| formula | space group | system | expt. | functional | remark | computed min. direct gap [eV] |
|---|---|---|---|---|---|---|
| trigonal ordered Hg0.75Zn0.25S0.5Te0.5 | P3m1, No. 156 | - | - | PBE0 | doubtful: the run may have ended in a false, metastable or unconverged electronic or spin state | 0.596 |
| orthorhombic Se (elemental selenium) | C222_1, No. 20 | [100] axis strained by +1%, remaining dimensions unchanged | unstrained Se (P3221): smallest direct gap 1.95 eV (at an unstated temperature) | CAM-B3LYP | - | 4.794 |